Simulation summary

NbTaAsP [Imm2] (1/1 superlattice) was studied in PBEsol, where its E$_{form}$ equals -0.9 eV per atom.
Within MS2, TaHfLi$_{2}$ [Pmm2] is found to have an average DOS within approximately ±0.4 eV of the Fermi level of 0.653 states/eV per atom.
Within PBE+D3(BJ), ZnCd$_{2}$S$_{3}$ [P3m1] (remark: doubtful: it includes the strain energy of another functional's geometry) is found to have an E$_{form}$ of -0.7 eV per atom.
Within PBEsol, TaInSe2 [P-6m2] is found to have an E$_{form}$ of -0.7 eV per atom.
Within PBEsol, aluminum (Al) [Fm-3m] is found to have an a of 4.016 Å, a calculated density of 2.768 g/cc, a mean nearest-neighbour distance of 2.839 Å and a mean bond length at the Al site for 12-fold coordination of 2.839 Å. Experiment gives it a = 4.049 Å (fcc) and a density of 2.7 g/cm³ (cubic, 293 K).
Within PET-OMAD-S (machine-learned potential), MoHfCN [P3m1] (1/1 superlattice) is found to have a B$_{0}$ of 269 GPa.
Within r2SCAN, ordered AlAs$_{0.5}$P$_{0.5}$ [P-4m2] (remark: doubtful) is found to have a m$_{e}$* of 0.32 mₑ.
A sheet of Bi$_{2}$MnTe$_{4}$ (two stacked monolayers, same orientation, tellurium above deeper-lying tellurium) was studied in PBE+rVV10L+U, where its IP equals 4.6 eV.
Within optB88-vdW, Co2NiPtGe2Si2 [Pmm2] (1 + 1 superlattice) is found to have a net magnetization of 0.1 μB/atom.
Within r2SCAN, ordered Cs$_{0.5}$Rb$_{0.5}$Br [P4/mmm] (2/2 superlattice) is found to have a m$_{e}$* of 0.34 mₑ.
WNbS$_{2}$Se$_{2}$ [Pm] was studied in r2SCAN+D3(BJ), where its average DOS within approximately ±0.4 eV of the Fermi level equals 0.406 states/eV per atom.
Within PBEsol, wurtzite indium phosphide is found to have a hole effective mass (harmonic mean over directions) of 0.095 mₑ. In the lab, InP (P63mc) shows a hole mass of 0.25 m_e (nanostructure, in the basal plane, magneto-photoluminescence up to 29 T).